PBE+D3(BJ) gives ordered HfS1.5Se0.5 (P3m1, #156) a lattice parameter a of 3.540 angstrom and a length of lattice vector c of 12.20 angstrom.

LDA predicts that ordered BaI1.75Cl0.25 (Pm, #6) has a shear modulus (VRH average) of 10.34 GPa, a Young's modulus E in the Hill approximation of 27.71 GPa, a maximum zone-centre phonon frequency ω_max of the modelled cell of 145.6 cm^-1, a BaCl2–BaI2 mixing energy (Pnma endmembers as reference) of -0.203 meV/atom, a Voigt-Reuss-Hill Poisson ratio ν_VRH of 0.340 and a polycrystalline longitudinal sound velocity of 2.781 km s⁻¹.

PBE+D3(BJ) predicts that cerium tritelluride (Cmcm, #63) has an enthalpy of formation of -0.98 eV per atom.

PBE gives Ca3GaAl2Sb (Imm2, #44) a lattice parameter a of 4.307 angstrom, a unit-cell edge length b of 4.575 angstrom, a length of lattice vector c of 19.19 angstrom, a ρ_calc of 3.212 g/cm³, an average distance from each atom to its closest neighbor of 2.868 angstrom and a minimum nearest-neighbour distance of 2.526 angstrom.

PBE gives ordered Si0.5Ge0.5 (P63mc, #186) a ρ_calc of 3.815 g/cm³, an average distance from each atom to its closest neighbor of 2.420 angstrom, a lattice parameter a of 3.951 angstrom, a length of lattice vector c of 12.97 angstrom and a mean Ge–neighbor distance (4 nearest neighbors) of 2.424 angstrom.

PBE gives ordered Al0.75In0.25P0.5Sb0.5 (Cm, #8) a V/N of 26.5 Å³ per atom.

PET-OMat-S+D3(BJ) (machine-learned potential) predicts that a 2D sheet of BiSb3Se2Te4 (Cm, #8) (1 layer) has a cleavage energy of 0.39 J/m2.

PBE+D3(BJ) gives a sheet of HfTaSe2Te2 (Pm) (1 layer) an enthalpy of formation of -0.66 eV per atom.

PBE+D3(BJ) gives a neutral vacancy on the molybdenum sublattice (next to 6 S) in ordered W0.5Mo0.5STe (P3m1, #156) (36-atom cell, from the pure elements) a defect formation energy of 5.90 eV.

PBE gives the (100) surface of LaNi2P2 (I4/mmm) (6.0 Å film) an average DOS within approximately ±0.2 eV of the Fermi level of 0.817 states/eV per atom.

PBEsol predicts that a 2D sheet of ordered In0.5Ga0.5Se0.75S0.25 has an electron effective mass m* of 0.19 mₑ.

PBE predicts that nickel monoboride (Pnma, #62) (remark: doubtful: it includes the strain energy of another functional's geometry) has an enthalpy of formation of -0.27 eV per atom. Measurements on NiB (orthorhombic, Cmcm) find a formation enthalpy of -46.4 kJ/mol, or -0.24 eV/atom (298 K).

LAK gives ordered Hf0.5Zr0.25Ti0.25O2 (Pmmm, #47) a V/N of 12.3 Å³ per atom.

PBE predicts that the (1 0 0) hafnia surface (Pca21, #29) (7.8 Å film) has an electron affinity χ of 3.21 eV. Experimentally, HfO2 (phase not stated) has an electron affinity of 2.5 eV.

PBEsol gives the (001) surface of MoSi2-type Au2Al (I4/mmm) (4.4 Å film) an average distance from each atom to its closest neighbor of 2.736 angstrom, a slab thickness between the outermost nuclei of 2.783 angstrom and a minimum nearest-neighbour distance of 2.736 angstrom.

LDA gives the (1 1 1) fcc ruthenium metal surface (13.2 Å film) (remark: doubtful: it includes the strain energy of another functional's geometry) a surface energy per unit area of 2.87 J/m2.

rSCAN gives α-Si3N4 (P31c) a calculated largest eigenvalue gap in the neighborhood of the Fermi level of 5.273 eV and a calculated energy of the lowest unoccupied state relative to the highest occupied state of 5.273 eV. Experimentally, it has an optical gap of 5.6 eV (powder, diffuse reflectance edge).

PBEsol predicts that the (1 0 0) ZrOSe surface (P4/nmm, #129) (9.1 Å film) has an electron affinity χ of 4.16 eV.

PBE predicts that Mg2Zn3O5 (Imm2) has an enthalpy of formation of -1.95 eV per atom.

LDA predicts that ordered Hf0.5Zr0.5B2 (Immm, #71) has an average DOS within approximately ±0.4 eV of the Fermi level of 0.096 states/eV per atom.

PBE predicts that a sulfur dopant on a phosphorus site in BaPtP (P213, #198) (1 in 8) has a lattice parameter a of 6.605 angstrom, an average distance from the impurity site to the 3 nearest atoms of 2.534 angstrom and a per-atom volume change ΔV/V0 of 0.412 %.

SevenNet-l3i5+D3(BJ) (machine-learned potential) gives ordered MgSi0.25Ge0.75N2 (P1, #1) a S-wave velocity of the polycrystalline material of 4.574 km s⁻¹ and a θD from elastic constants of 671.3 K.

PET-OMat-S (machine-learned potential) predicts that MgNiO2 (P4/mmm, #123) has a MgO–NiO mixing energy (Fm-3m endmembers as reference) of -17.16 meV/atom.

PET-OMAD-S (machine-learned potential) gives the (11-20) ordered Sn0.75Si0.25 surface (P3m1, #156) (6.6 Å film, hydrogen-capped) an E_surf with the bulk solid and H2 molecules as reference states of 0.354 J/m2.

WC predicts that a tin dopant on an aluminum site in Sc2LaAlO6 (R3, #146) (1 in 4) has a calculated largest eigenvalue gap in the neighborhood of the Fermi level of 2.183 eV and a calculated energy of the lowest unoccupied state relative to the highest occupied state of 0.291 eV.

PBEsol gives neutral hydrogen in an interstitial position in ReO3-type tungsten(VI) oxide (32-atom cell) a maximum host-atom displacement of 0.002 angstrom.

HSE06 gives Cd6S5Se (P3m1, #156) a calculated largest eigenvalue gap in the neighborhood of the Fermi level of 1.773 eV and a calculated energy of the lowest unoccupied state relative to the highest occupied state of 1.773 eV.

LDA predicts that a 2D sheet of MoSTe (P63mc, #186) (2 layers) has a calculated energy gap of 0.00 eV.

PBE gives a neutral vacancy on the barium sublattice in rhombohedral BTO (under -1.6% of biaxial strain in the (0001) plane, 35-atom cell, from the pure elements) a defect formation energy of 8.34 eV.

HSE06@PBE gives the (010) surface of SnSiO4 (Cmmm) (9.7 Å film) a calculated direct band gap of 3.248 eV.

PBE+D3(BJ) gives the (100) surface of Ga2AlP3 (I-4m2) (5.8 Å film) an electron affinity χ of 5.11 eV.

LDA gives the (110) surface of zinc-blende CdTe (F-43m) (7.0 Å film) an electron affinity χ of 3.79 eV. In the lab, CdTe (cubic, F-43m) shows an electron affinity of 4.28 eV.